- rhombohedral MgZn₂Cr₃O₈ (R3̄m, no. 166): DFT-HSE06 calculated band-gap energy 0.39 eV
- half-Heusler yttrium palladium bismuthide: GW (G0W0@HSE06) calculated band-gap energy 0.19 eV [measured: band gap = 0.1 eV (4.6 K, scanning tunnelling spectroscopy)]
- monoclinic Bi₅Ge₂O₁₂ (C2/m, no. 12): DFT-HSE06 calculated band-gap energy 0.77 eV
- rhombohedral K₄Y₃MnS₈ (R3̄m, no. 166): DFT-HSE06 calculated band-gap energy 0.41 eV